Measurements on CdSnP2 (I-42d) find a Debye temperature of 264 K (chalcopyrite). According to BLYP, CdSnP2 chalcopyrite has a longitudinal speed of sound of 4.37 km/s, a transverse speed of sound of 2.51 km/s and a Debye temperature of 271 K. Experiment gives ZnO (P63mc) a longitudinal speed of sound of 6350 m/s, a transverse speed of sound of 3 km/s and a Debye temperature of 416 K (wurtzite, extrapolated to 0 K). According to vdW-DF3-opt2, wurtzite ZnO (#186) has a longitudinal speed of sound of 5.85 km/s, a transverse speed of sound of 2.69 km/s and a Debye temperature of 393 K. As measured, Ti3Ir (Pm-3n) has a Debye temperature of 238 K (A15). According to revTPSS, A15 Ti3Ir has a longitudinal speed of sound of 4.70 km/s, a transverse speed of sound of 1.30 km/s and a Debye temperature of 178 K. Experiment gives Ca (Fm-3m) a longitudinal speed of sound of 4.39 km/s, a transverse speed of sound of 2.49 km/s and a Debye temperature of 229 K (calorimetric, low-temperature limit). At the rVV10 level, α-Ca shows a longitudinal speed of sound of 4.13 km/s, a transverse speed of sound of 2.13 km/s and a Debye temperature of 203 K. At the r2SCAN+D4 level, NaAlGe (#129) shows a longitudinal speed of sound of 4.96 km/s, a transverse speed of sound of 2.92 km/s and a Debye temperature of 347 K. In the lab, Tm (P63/mmc) shows a longitudinal speed of sound of 3.02 km/s, a transverse speed of sound of 1.77 km/s and a Debye temperature of 200 K (0 K, from elastic constants). At the BEEF-vdW level, hcp Tm (P63/mmc) shows a longitudinal speed of sound of 3.10 km/s, a transverse speed of sound of 1.83 km/s and a Debye temperature of 194 K. When BaSn5 (P6/mmm) is measured, the Debye temperature is 182 K (roughly, from the low-temperature heat capacity, on a single crystal). According to DFT-PBEsol, BaSn5 (#191) has a longitudinal speed of sound of 3.09 km/s, a transverse speed of sound of 1.62 km/s and a Debye temperature of 174 K. In experiments on CsSCN (Pnma), the Debye temperature is 132 K (from elastic constants, from room-temperature ultrasonic elastic constants). According to vdW-DF2, CsSCN (Pnma) has a longitudinal speed of sound of 2.77 km/s, a transverse speed of sound of 1.34 km/s and a Debye temperature of 144 K. Experiment gives ZnTe (F-43m) a longitudinal speed of sound of 3.8 km/s (298 K) and a Debye temperature of 223 K. According to vdW-DF3-opt2, zinc-blende ZnTe has a longitudinal speed of sound of 3.71 km/s, a transverse speed of sound of 2.01 km/s and a Debye temperature of 216 K. At the rVV10 level, Ba2Cu3O4Cl2 (#139) shows a longitudinal speed of sound of 4.24 km/s, a transverse speed of sound of 2.18 km/s and a Debye temperature of 251 K. Experimentally, TiRh3 (Pm-3m) has a Debye temperature of 526 K (calorimetric). At the revTPSS level, TiRh3 (#221) shows a longitudinal speed of sound of 6.53 km/s, a transverse speed of sound of 3.70 km/s and a Debye temperature of 507 K. As measured, La3Se4 (I-43d) has a Debye temperature of 201 K (calorimetric, low-temperature heat capacity). At the DFT-PBE level, Th3P4-type La3Se4 shows a longitudinal speed of sound of 3.88 km/s, a transverse speed of sound of 1.94 km/s and a Debye temperature of 216 K. In experiments on Ti2CS (P63/mmc), the longitudinal speed of sound is 8200 m/s, or 8.2 km/s (polycrystal), the transverse speed of sound is 5248 m/s (polycrystal) and the Debye temperature is 611 K (211 MAX phase, calorimetric). According to r2SCAN+rVV10, H-phase Ti2CS has a longitudinal speed of sound of 9.06 km/s, a transverse speed of sound of 5.54 km/s and a Debye temperature of 786 K. Experimentally, Fe3Si (Fm-3m) has a Debye temperature of 501 K (from elastic constants at 0 K). According to vdW-DF-cx, D03 Fe3Si has a longitudinal speed of sound of 7.04 km/s, a transverse speed of sound of 3.77 km/s and a Debye temperature of 561 K. Measurements on NbC (Fm-3m) find a Debye temperature of 742 K (from elastic constants, per gram-atom basis, average or preferred value). At the PBE+D3 level, rock-salt NbC (#225) shows a longitudinal speed of sound of 8.77 km/s, a transverse speed of sound of 5.25 km/s and a Debye temperature of 772 K. Measurements on PdPb2 (I4/mcm) find a Debye temperature of 152 K (calorimetric, low-temperature specific heat). At the DFT-PBE level, PdPb2 (#140) shows a longitudinal speed of sound of 2.73 km/s, a transverse speed of sound of 1.19 km/s and a Debye temperature of 137 K.